Computed values

LaSbO₄ in P2₁/c
functional: r²SCAN
atomic volume: 14.8 Å³/atom

thortveitite-type Mg₂As₂O₇
functional: r2SCAN+rVV10
atomic volume: 11.7 Å³/atom
expt.: volume = 11.77 Å³/atom (diffraction)

SrLa₄Pt₄ in I4/m
functional: r²SCAN
atomic volume: 30.8 Å³/atom

Mg₈Sc₁₅GaO₃₂ in R-3m
functional: r2SCAN0
atomic volume: 11.7 Å³/atom